Computed values

WC run on Hg1 Pb4 Se5 (I4/mmm) (remark: doubtful: it includes the strain energy of another functional's geometry) finished: formation energy = -0.52 eV/atom
MS-B86bl run on Al1 As3 Ga4 N2 (R3m), under 10 GPa pressure finished: density of states within about 0.2 eV of the Fermi level = 0.066 states/eV per atom
r2SCAN+rVV10 run on ordered W0.25Mo0.75Se0.75Te1.25 (P3m1) (remark: doubtful: the gap is so narrow that the bands may be inverted) finished: hole mass (harmonic mean over directions) = 1.058 m_e
PBEsol run on Ag1 Cr1 F5 (Immm), spin-polarized, FM finished: spin polarisation near the Fermi level = 83.69 %, largest spin moment on one atom = 2.039 μB
r²SCAN run on Al1 S1 Te1 (P2_1/c), using the InTeS cell parameters finished: reflectance at 589 nm = 35.00 %, refractive index at 589 nm = 1.697, extinction coefficient at 589 nm = 1.780, refractive index at 193 nm = 1.972, extinction coefficient at 193 nm = 1.901
PBEsol run on In1 Ni2 Np2 (P4/mbm) (remark: not the ground state) finished: density of states within about 0.2 eV of the Fermi level = 3.122 states/eV per atom, spin polarisation near the Fermi level = 77.34 %, largest spin moment on one atom = 3.145 μB
SevenNet-l3i5 (machine-learned potential) run on η-AuSn4 (Ccce), +5.4% shear strain between [001] and [100] finished: energy relative to the unstrained cell = 1.895 meV/atom, shear stress = 0.428 GPa
rVV10 run on C3H3BrO2 (Cmc2_1), under 3 GPa pressure finished: volume = 10.3 Å³/atom [experimental value: C3H3BrO2 (Cmc21) at ambient pressure: volume 12.01 Å³/atom (100 K, diffraction)]